Calculated properties

Al<sub>5</sub>PAs<sub>4</sub> (space group R3m, #160), cadmium-for-aluminum substitution (site 1 of 5), 1 in every 15 substituted / PBEsol / theoretical max. energy gap near E<sub>F</sub> 0.990 eV / theoretical gap between the highest occupied and lowest unoccupied levels 0.000 eV
zincblende tantalum(IV) carbide(110) slab, 8.5 Å thick film / PBEsol / surface formation energy 2.46 J/m² [experimental value: TaC (phase not stated): mean surface energy = 1.29 J/m² (1373 K)]
GeSi<sub>5</sub>N<sub>8</sub> (space group I-4, #82), neutral nitrogen monovacancy (next to 1 Ge and 2 Si), 28-atom simulation cell, with respect to the elemental phases / LDA (remark: doubtful: it includes the strain energy of another functional's geometry) / energy of formation 4.62 eV
Ga<sub>2</sub>AlN<sub>3</sub> (space group Cmc2<sub>1</sub>, #36), neutral nitrogen monovacancy (site 2 of 3), cell size N<sub>atoms</sub> = 24 / PBEsol / theoretical max. energy gap near E<sub>F</sub> 1.826 eV / theoretical gap between the highest occupied and lowest unoccupied levels 0.000 eV [experimental value: Ga2AlN3 (alloy, P63mc): band gap = 4.09 eV (film, photoluminescence peak)]
AlB<sub>2</sub>N<sub>3</sub> (space group Amm2, #38) / rVV10 / max. Γ phonon freq. (computed cell) 1168 cm⁻¹
Pt2Mo-type VNi2 (space group Immm), (010) surface, 7.0 Å film / PBEsol / mean distance to the closest neighbouring atom 2.448 Å / film thickness (nucleus to nucleus) 5.262 Å / shortest interatomic distance 2.424 Å
Ti<sub>2</sub>Ag (space group I4/mmm, #139) / PBE / unit-cell parameter a 2.943 Å / cell parameter along the c axis 12.04 Å / crystallographic density D<sub>x</sub> 6.486 g cm⁻³ / mean distance to the closest neighbouring atom 2.844 Å / shortest interatomic distance 2.796 Å [experimental value: a = 2.95 Å (MoSi2 type (C11b))]
ordered In0.5Ga0.5AlSe3 (space group P1), neutral Se-site vacancy (VSe) (site 2 of 6), 30-atom cell, μi = μi(pure element) / PET-MAD-S 1.6 (machine-learned potential) / energy of formation 1.82 eV
SiGe (space group I-4m2, #119), at a (001) biaxial strain of -0.8% / PBEsol / theoretical max. energy gap near E<sub>F</sub> 0.324 eV / theoretical gap between the highest occupied and lowest unoccupied levels 0.324 eV [experimental value: Si0.5Ge0.5 (alloy, amorphous): optical gap = 1.43 eV (film, hydrogenated a-Si,Ge:H, about 50 at.% Ge, magnetron sputtered, Tauc plot)]
AuNiSn (space group I4/mmm, #139) / PET-OMat-S (machine-learned potential) / K<sub>0</sub> 103 GPa
Al<sub>3</sub>Ga<sub>3</sub>As<sub>2</sub>Sb<sub>4</sub> (space group C222, #21) / PET-OMat-S (machine-learned potential) / formation energy -0.21 eV/atom
γ-nickel(111) slab, 8.0 Å thick film / r²SCAN / DOS within ~0.2 eV of E<sub>F</sub> 1.186 states/eV per atom / spin polarization P close to the Fermi level -75.59 % / largest local spin magnetic moment μ<sub>spin</sub> 0.805 Bohr magnetons
LiZnPTe<sub>3</sub>Se (space group P1, #1) / HSEsol (remark: doubtful: the cells may differ in a second way, such as a distortion that only some of them made, so their differences needn't come from the stated change) / theoretical bandgap energy 1.16 eV
B2 ruthenium monoaluminide, silicon-for-aluminum substitution, 1 in every 16 substituted / SevenNet-l3i5 (machine-learned potential) / substitution energy -0.42 eV
AlBN<sub>2</sub>(11-20) slab (space group R3m, #160), 7.2 Å thick film / PBEsol / EA 3.16 eV
InAl<sub>2</sub>P<sub>3</sub> (space group Cm, #8), tin-for-indium substitution (site 2 of 2), 1 in every 6 substituted / PBEsol / unit-cell parameter a 14.67 Å / b 3.948 Å / cell parameter along the c axis 9.442 Å / ⟨d<sub>NN</sub>⟩ (dopant site, 4-fold coordination) 2.564 Å / ΔV<sub>atom</sub>/V<sub>atom</sub> 0.284 %
NiCuAl (space group P3m1) / r²SCAN / unit-cell parameter a 2.649 Å / cell parameter along the c axis 5.979 Å
KMo<sub>2</sub>AgC<sub>2</sub> (space group P-6m2, #187) / PET-OMat-S (machine-learned potential) / K<sub>0</sub> 103 GPa
hafnium(IV) selenide, phosphorus-for-selenium substitution in a sheet, x_P = 5.56% / PBE / E<sub>vac</sub> − E<sub>F</sub> 5.37 eV
SnSiC2 (space group R3m), In substituting for Si, 1 in 7 / vdW-DF-C09 (remark: doubtful: it includes the strain energy of another functional's geometry) / substitution energy 2.39 eV
ordered In0.5Ga0.5AlO3 (space group Cm), neutral O-site vacancy (VO) (next to 1 Ga), 30-atom cell, μi = μi(pure element) / r²SCAN (remark: doubtful: it includes the strain energy of another functional's geometry) / energy of formation 4.23 eV
wurtzite gallium(III) antimonide(10-10) slab, 3.8 Å thick film / r²SCAN / surface formation energy 0.42 J/m²
In<sub>2</sub>SeS (space group P6<sub>3</sub>mc, #186), nanosheet, 2 ML / PBE+D3(BJ) / cleavage energy E<sub>cl</sub> 0.30 J/m²
TiRuGe<sub>2</sub>O<sub>8</sub> (space group Imm2, #44) / PBEsol / total magnetic moment per atom 0.13 μB/atom